| Crystal | Space group | System | Functional | Theoretical energy gap [eV] | measured |
|---|---|---|---|---|---|
| CsHgSbSe3 | Cmc21 | - | r2SCAN+rVV10 | 1.27 | CsHgSbSe3 (Cmcm): band gap = 1.6 eV (powder, diffuse reflectance) |
| A15 Nb₃Te | - | - | r2SCAN+rVV10 | 0.00 | band gap = 0 eV (A15, a metal, no gap) |
| GaNaSiO₄ | Pna2₁, orthorhombic | - | DFT (r2SCAN) | 4.69 | - |
| LaSiO₃F | P6̄2c, hexagonal | - | DFT (r2SCAN) | 5.50 | - |
| Sc₇As₂Te₂ | Imm2, orthorhombic | - | r2SCAN+rVV10 | 0.00 | - |
| Pd5CdAs | P4/mmm | - | DFT (r2SCAN) | 0.00 | - |
| Ti₇ScZn₈F₄₈ | R3̄, rhombohedral | - | r2SCAN0 | 0.83 | - |
| AlCu₅Pd₄ | C2/m, monoclinic | ISPIN = 1 | r2SCAN+rVV10 | 0.00 | - |
| SnSr₃Cl₈ | I4/mmm, tetragonal | - | hybrid DFT (HSE06) | 4.68 | - |
| C₄H₄N₂S₂ | P2₁/c, monoclinic | - | hybrid DFT (HSE06) | 3.28 | - |
| Sn₂ZnHgAs₄ | I4̄, tetragonal | - | hybrid DFT (HSE06) | 0.09 | - |
| BaCsI₃ | Pnma, orthorhombic | - | hybrid DFT (HSE06) | 4.64 | - |
| ZnCd₄Te₅ | R3m, rhombohedral | - | DD-r2SCANH with spin-orbit coupling | 1.51 | Cd0.8Zn0.2Te (alloy, F-43m): optical gap = 1.57 eV (300 K, transmission cut-on energy, optical transmission) |
| Ta₃₂FeCa₇O₈₈ | C2, monoclinic | - | hybrid DFT (HSE06) | 3.57 | - |
| NbKS₂ | P6₃/mmc, hexagonal | - | hybrid DFT (HSE06) | 1.29 | - |
| CsNi(SCN)3 | P21/c | - | hybrid DFT (HSE06) | 3.40 | - |